DFT results

With r2SCAN+D3(BJ), we obtain for C3H5AuClN in P21/m (at 0.5 GPa) a lattice parameter a of 4.238 Å, a b-axis lattice constant of 6.099 Å, a cell length c of 9.899 Å, a density ρ of 3.751 g/cm³, a mean nearest-neighbour (NN) spacing of 1.285 Å and a shortest H–X distance (X in the first shell) of 1.088 Å. Experimentally, C3H5AuClN (P21/m) has a = 4.463, b = 6.301, c = 10.063 Å (single crystal, 203 K, single-crystal X-ray diffraction, on the paper's own axes).

With r2SCAN meta-GGA, we obtain for intermetallic Mo6RhPd in Pm-3 a density of states within about 0.2 eV of the Fermi energy of 1.153 states/eV per atom, a Voigt–Reuss–Hill shear modulus of 84.96 GPa, an isotropic Young's modulus in the Voigt–Reuss–Hill (VRH) scheme of 230.6 GPa, an elastic stiffness constant C11 of 490.6 GPa, an elastic stiffness constant C12 of 158.6 GPa and an elastic stiffness constant C44 of 52.36 GPa.

With rVV10, we obtain for C10H8N2O2Se in P-1 a formation energy per atom of -0.09 eV per atom.

Calculations on A15 V3Sn with DFT (PBEsol) yield a formation energy per atom of -0.11 eV per atom. As measured, V3Sn (Pm-3n) has a formation enthalpy of -66.9 kJ/mol, or -0.173 eV/atom (cubic, 298 K).

Calculations on Nb5Se4 in I4/m (-1.5% uniaxial strain along [100]) with PET-OMAD-S (machine-learned potential) yield a strain energy Es of 1.320 meV per atom and a uniaxial stress (+ tensile, − compressive) of -1.512 GPa.

With r2SCAN meta-GGA, we obtain for Hf2PdC in Cmcm a formation energy per atom of -0.86 eV per atom.

With PET-OMat-S (machine-learned potential), we obtain for intermetallic MoWIr4Al2 in P4/mmm a frequency of the lowest Γ-point optical mode (negative values denote imaginary frequencies) of 107.0 cm^-1.

Calculations on intermetallic MoSn4 in I-42m with PET-OMat-S (machine-learned potential) yield a Voigt–Reuss–Hill shear modulus of 31.92 GPa, an isotropic Young's modulus in the Voigt–Reuss–Hill (VRH) scheme of 84.10 GPa, an elastic stiffness constant C11 of 95.98 GPa, an elastic stiffness constant C12 of 58.08 GPa, an elastic stiffness constant C13 of 62.78 GPa and an elastic stiffness constant C33 of 147.8 GPa.